DFT results

r²SCAN predicts that SrBaGe$_{2}$O$_{6}$ in C2/c has a formation energy of -2.47 eV/atom.
r²SCAN gives Au$_{2}$Ca in Imma a volume of 22.4 Å³/atom. Measurements on it find a volume of 21.88 Å³/atom (diffraction).
r2SCAN+rVV10 predicts that Ru$_{2}$Co$_{2}$NdB$_{4}$ in P-4 has a volume of 11.5 Å³/atom.
r2SCAN, of the electrons alone, at long wavelengths predicts that Li$_{2}$SiS$_{3}$ in Cmc2$_{1}$ has a refractive index of 2.014 and a birefringence of 0.092.
r²SCAN gives lenaite (FeAgS$_{2}$) a density of 4.55 g/cm³, an energy above competing phases of -30 meV/atom and a cohesive energy of 3.80 eV/atom. As measured, FeAgS2 (I-42d) has a density of 4.53 g/cm³ (chalcopyrite).
r2SCAN+rVV10 predicts that SnCl$_{2}$ in P-3m1 has a volume of 29.6 Å³/atom. Experimentally, SnCl2 (Pnma) has a volume of 26.49 Å³/atom (diffraction).
r2SCAN+rVV10 gives CsInTe2 in I4/mcm (gap: HSE06, wavelength: 589, thickness: 500) a theoretical Kane energy of the transition across the least direct gap of 0.00 eV.
r²SCAN predicts that pyrochlore Sn$_{2}$La$_{2}$O$_{7}$ has a hole mass in the heaviest direction of 1.97 mₑ, a holes' distance to the next band at their edge of 0.00 eV, an electrons' least distance to the next band, among the states near their edge of 1.67 eV, a holes' least distance to the next band, among the states near their edge of 0.00 eV, a distance from the electrons' edge to the other spin's of 0.00 eV and a distance from the holes' edge to the other spin's of 0.00 eV.